DFT results

Calculations on VOF in Pna21, #33 with HSE yield a computed band gap of 1.9 eV.

Calculations on TiMoSi in P-62m, #189 with r²SCAN yield a computed band gap of 0.0 eV.

With r²SCAN, we obtain for LiMnIrH6 in F-43m, #216 a computed band gap of 2.7 eV.

In experiments on Li2SrTa2O7 (I4/mmm), the band gap is 3.9 eV (powder, diffuse reflectance). With r²SCAN, we obtain for layered perovskite Li2SrTa2O7 in I4/mmm, #139 a computed band gap of 2.7 eV.

Calculations on Li2Ni3CuGe2 in P-4m2, #115 with r²SCAN yield a computed band gap of 0.0 eV.

Calculations on K2Ge4Se9 in P1, #1 with r²SCAN yield a computed band gap of 1.5 eV.

With r²SCAN, we obtain for RhSbSe2S in Pnma, #62 a computed band gap of 0.7 eV.

With r²SCAN+rVV10, we obtain for AgBr9 in C2, #5 a computed band gap of 1.2 eV.

Calculations on Ge2SbTe2 in Cm with HSE yield a computed band gap of 0.3 eV.

Calculations on Rb3NiO4 in I-42m with r²SCAN yield a computed band gap of 0.7 eV.

Calculations on InAlSe3 in Cc with HSE yield a computed band gap of 2.2 eV.

With GGA-PBE, we obtain for KScS2 in R-3m, #166 a computed band gap of 1.8 eV.

Calculations on LaRu in Pm-3m, #221 with GGA-PBE yield a computed band gap of 0.0 eV.

Calculations on Au2SbS2 in C2/m, #12 with r²SCAN+rVV10 yield a computed band gap of 0.8 eV.

With r²SCANh, we obtain for CuFe(CO3)2 in P-1, #2 a computed band gap of 0.8 eV.

Calculations on CsAuTe in Pmma with HSE06 with spin-orbit coupling yield a computed band gap of 1.6 eV.